tantalum titanium nitride TaTiN2 (Pmma, orthorhombic) / HSE06 (remark: doubtful: it includes the strain energy of another functional's geometry) / E_f -1.23 eV/atom
B6N5As (Pmm2, orthorhombic) / SevenNet-0 (machine-learned potential) (remark: without LO-TO splitting) / highest-frequency Γ mode without LO–TO splitting 1104 cm^-1
ZnCN2 (I-42d), at 6 GPa / MACE-MPA-0 (machine-learned potential) / wavenumber of the lowest-lying optical phonon at the Brillouin zone centre (negative if imaginary) 40.57 cm^-1
SnGe3S4 (Pm, monoclinic) / rVV10 / wavenumber of the lowest-lying optical phonon at the Brillouin zone centre (negative if imaginary) 40.53 cm^-1
HfTiSe2Te2 (P2/m, monoclinic) / HSE06+D3(BJ) / calculated energy band gap 0.00 eV
C (Fd-3m, cubic), (110) biaxial strain, ε = -1.2% / SCC-DFTB (tight binding) / volume 5.5 Å3/atom; vs expt.: unstrained C (Fd-3m): volume = 5.67 Å³/atom (293 K, diffraction)
Ga3PAsSb (C222, orthorhombic) / r2SCAN / direction-averaged hole mass mh (harmonic mean) 0.122 mₑ
Y4N2Br5Cl (Cm, monoclinic) / PET-OMAD-S (machine-learned potential) / polycrystalline shear wave velocity 1.647 km/s / θD from elastic constants 185.8 K